First-principles data

Calculations on La3NbO7 (Cmcm, no. 63) (-1.5% [100] uniaxial strain) with PBE yield a volume of 15 Å³ per atom. In the lab, unstrained La3NbO7 (Cmcm) shows a volume of 15.01 Å³/atom (diffraction).